formula & space group & expt. & theory & result \\
\hline
Sb₃Al₃P₅As & Pmm2 & - & PBE & volumetric mass density 3.746 g/cc; average nearest-neighbour interatomic distance 2.460 Å; a 3.953 Å; unit cell dimension b 11.95 Å; cell parameter along the c axis 6.345 Å; avg. NN distance at the Sb site (4 neighbors) 2.734 Å \\
HfZr2SiO8 & P-4m2 & - & PBE & volumetric mass density 6.527 g/cc; average nearest-neighbour interatomic distance 1.989 Å; a 3.499 Å; cell parameter along the c axis 10.74 Å; avg. NN distance at the Si site (4 neighbors) 1.915 Å \\
BaSnTi₂O₆ & I4mm & - & PBE & volumetric mass density 5.036 g/cc; average nearest-neighbour interatomic distance 1.999 Å; a 5.438 Å; cell parameter along the c axis 9.985 Å; avg. NN distance at the Sn site (12 neighbors) 2.886 Å \\
Ca₂NI & R-3m & a = 3.809, c = 21.795 Å & PBEsol & volumetric mass density 4.154 g/cc; average nearest-neighbour interatomic distance 2.670 Å; a 3.761 Å; cell parameter along the c axis 21.64 Å; avg. NN distance at the Ca site (3 neighbors) 2.477 Å \\
TiGe₂S₂O₄ & P1 & - & r2SCAN & volumetric mass density 3.338 g/cc; average nearest-neighbour interatomic distance 1.856 Å; a 5.005 Å; unit cell dimension b 5.840 Å; cell parameter along the c axis 5.980 Å; avg. NN distance at the Ti site (2 neighbors) 1.783 Å \\
argutite (GeO₂) & - & density 6.24 g/cm³ (tetragonal), a = 4.396, c = 2.863 Å (tetragonal) & r2SCAN & volumetric mass density 6.196 g/cc; average nearest-neighbour interatomic distance 1.881 Å; a 4.414 Å; cell parameter along the c axis 2.878 Å; avg. NN distance at the Ge site (6 neighbors) 1.891 Å \\
HfZrSnS₆ & P3m1 & - & PBE & volumetric mass density 4.910 g/cc; average nearest-neighbour interatomic distance 2.639 Å; a 4.474 Å; cell parameter along the c axis 11.33 Å; first-shell ⟨d⟩ at the S site 2.987 Å \\
In₂YAlN₄ & Cm & - & PBE & volumetric mass density 5.507 g/cc; average nearest-neighbour interatomic distance 2.049 Å; a 12.80 Å; unit cell dimension b 3.505 Å; cell parameter along the c axis 6.073 Å; β (conventional cell) 117.3 degrees \\
Ba3Mg2Hf3Bi10 & Amm2 & - & PBE & volumetric mass density 9.239 g/cc; average nearest-neighbour interatomic distance 3.117 Å; a 6.759 Å; unit cell dimension b 17.25 Å; cell parameter along the c axis 9.516 Å; first-shell ⟨d⟩ at the Bi site 3.271 Å \\
Sr2HfSi2O8 & P4bm & - & PBE & volumetric mass density 4.630 g/cc; average nearest-neighbour interatomic distance 1.829 Å; a 8.715 Å; cell parameter along the c axis 5.080 Å; first-shell ⟨d⟩ at the Hf site 1.886 Å \\
WS3 & P4/ncc & - & PBEsol & volumetric mass density 4.822 g/cc; average nearest-neighbour interatomic distance 2.195 Å; a 5.790 Å; cell parameter along the c axis 11.51 Å; first-shell ⟨d⟩ at the S site 2.263 Å \\
HfZr₂Nb₂O₁₀ & R-3m & - & PBE & volumetric mass density 7.229 g/cc; average nearest-neighbour interatomic distance 2.179 Å; a 3.575 Å; cell parameter along the c axis 44.00 Å; avg. NN distance at the Nb site (8 neighbors) 2.175 Å \\